First-principles data

Formula & Space group & System & Theory & Result & measured \\
\hline
LaCoGe & P4/nmm & double counting: fixed, kelvin: 600 & PBEsol+DMFT at 600 K with a fixed double counting, paramagnetic & PM-state E_gap (DMFT) 0.0 eV; DFT+DMFT mass enhancement factor 2.1; DMFT electronic specific heat coefficient per formula unit 20.3 mJ/(mol K²); largest screened local moment along one axis from paramagnetic DMFT 0.6 μB; largest single-axis instantaneous local moment from dynamical mean-field theory 1.53 μB & - \\
CaYTi₂O₆ & Imm2 & double counting: following, kelvin: 600 & PBEsol+DMFT at 600 K, paramagnetic & PM-state E_gap (DMFT) 0.0 eV; DFT+DMFT mass enhancement factor 1.6; DMFT electronic specific heat coefficient per formula unit 16.7 mJ/(mol K²); largest screened local moment along one axis from paramagnetic DMFT 0.3 μB; largest single-axis instantaneous local moment from dynamical mean-field theory 1.26 μB & - \\
TiFeCoSn & R3̄m & double counting: fixed, kelvin: 600 & PBEsol+DMFT at 600 K with a fixed double counting, paramagnetic & PM-state E_gap (DMFT) 0.0 eV; DFT+DMFT mass enhancement factor 2.2; DMFT electronic specific heat coefficient per formula unit 36.6 mJ/(mol K²); largest screened local moment along one axis from paramagnetic DMFT 0.6 μB; largest single-axis instantaneous local moment from dynamical mean-field theory 1.80 μB & - \\
Li₂CoO₃ & C2/m & u: 12.0, double counting: following, kelvin: 600 & PBEsol+DMFT at 600 K with U = 12 eV, paramagnetic & PM-state E_gap (DMFT) 0.3 eV; largest screened local moment along one axis from paramagnetic DMFT 1.0 μB; largest single-axis instantaneous local moment from dynamical mean-field theory 1.57 μB & - \\
Sr2NiRuO6 & I4/m & j: 0.3, double counting: following, kelvin: 600 & PBEsol+DMFT at 600 K with J = 0.3 eV, paramagnetic & PM-state E_gap (DMFT) 0.0 eV; largest screened local moment along one axis from paramagnetic DMFT 1.4 μB; largest single-axis instantaneous local moment from dynamical mean-field theory 2.01 μB & - \\
manganese hexafluorosilicate & P6₃/m & double counting: following, kelvin: 600 & PBEsol+DMFT at 600 K, paramagnetic & PM-state E_gap (DMFT) 8.1 eV; largest screened local moment along one axis from paramagnetic DMFT 4.9 μB; largest single-axis instantaneous local moment from dynamical mean-field theory 4.94 μB & - \\
Cs₃Mn₂O₈ & R3̄m & double counting: following, kelvin: 600 & PBEsol+DMFT at 600 K, paramagnetic & PM-state E_gap (DMFT) 0.0 eV; DFT+DMFT mass enhancement factor 1.4; DMFT electronic specific heat coefficient per formula unit 54.3 mJ/(mol K²); largest screened local moment along one axis from paramagnetic DMFT 0.5 μB; largest single-axis instantaneous local moment from dynamical mean-field theory 1.81 μB & - \\
manganese dioxide & Fd3̄m & double counting: following, kelvin: 600 & PBEsol+DMFT at 600 K with no U on the anions, paramagnetic & PM-state E_gap (DMFT) 1.8 eV; largest screened local moment along one axis from paramagnetic DMFT 2.9 μB; largest single-axis instantaneous local moment from dynamical mean-field theory 3.12 μB & MnO2 (P42/mnm): band gap 0.26 eV (powder) \\
vanadium antimonide & Cmcm & double counting: fixed, kelvin: 600 & PBEsol+DMFT at 600 K with a fixed double counting, paramagnetic & PM-state E_gap (DMFT) 0.0 eV; largest screened local moment along one axis from paramagnetic DMFT 1.9 μB; largest single-axis instantaneous local moment from dynamical mean-field theory 2.59 μB & - \\
CsCo2O6 & Fd-3m & double counting: following, kelvin: 600 & PBEsol+DMFT at 600 K, paramagnetic & PM-state E_gap (DMFT) 0.0 eV; DFT+DMFT mass enhancement factor 1.8; DMFT electronic specific heat coefficient per formula unit 80.6 mJ/(mol K²); largest screened local moment along one axis from paramagnetic DMFT 1.0 μB; largest single-axis instantaneous local moment from dynamical mean-field theory 1.84 μB & - \\
Mn₂VAl & Fm3̄m & double counting: fixed, kelvin: 600 & PBEsol+DMFT at 600 K with a fixed double counting, paramagnetic & PM-state E_gap (DMFT) 0.0 eV; DFT+DMFT mass enhancement factor 2.9; DMFT electronic specific heat coefficient per formula unit 37.5 mJ/(mol K²); largest screened local moment along one axis from paramagnetic DMFT 1.5 μB; largest single-axis instantaneous local moment from dynamical mean-field theory 2.48 μB & - \\
Co₂Cu & R3̄m & double counting: fixed, kelvin: 600 & PBEsol+DMFT at 600 K with a fixed double counting, paramagnetic & PM-state E_gap (DMFT) 0.0 eV; DFT+DMFT mass enhancement factor 2.1; DMFT electronic specific heat coefficient per formula unit 40.0 mJ/(mol K²); largest screened local moment along one axis from paramagnetic DMFT 0.8 μB; largest single-axis instantaneous local moment from dynamical mean-field theory 1.61 μB & - \\
Mn3RhC & Pm-3m & double counting: fixed, kelvin: 600 & PBEsol+DMFT at 600 K with a fixed double counting, paramagnetic & PM-state E_gap (DMFT) 0.0 eV; largest screened local moment along one axis from paramagnetic DMFT 3.0 μB; largest single-axis instantaneous local moment from dynamical mean-field theory 3.28 μB & - \\
SrRhO3 & Pm-3m & double counting: following, kelvin: 600 & PBEsol+DMFT at 600 K, paramagnetic & PM-state E_gap (DMFT) 0.0 eV; DFT+DMFT mass enhancement factor 1.6; DMFT electronic specific heat coefficient per formula unit 18.3 mJ/(mol K²); largest screened local moment along one axis from paramagnetic DMFT 0.4 μB; largest single-axis instantaneous local moment from dynamical mean-field theory 1.37 μB & - \\
LuNi₄As₂ & P4₂/mnm & - & PBEsol+DMFT at 600 K with a fixed double counting, paramagnetic & PM-state E_gap (DMFT) 0.0 eV; DFT+DMFT mass enhancement factor 1.4; DMFT electronic specific heat coefficient per formula unit 12.8 mJ/(mol K²); largest single-axis instantaneous local moment from dynamical mean-field theory 1.00 μB; largest screened local moment along one axis from paramagnetic DMFT 0.1 μB & - \\
Mn₃As₂ & F4̄3m & double counting: fixed, kelvin: 600 & PBEsol+DMFT at 600 K with a fixed double counting, paramagnetic & PM-state E_gap (DMFT) 0.0 eV; largest screened local moment along one axis from paramagnetic DMFT 3.9 μB; largest single-axis instantaneous local moment from dynamical mean-field theory 4.03 μB & - \\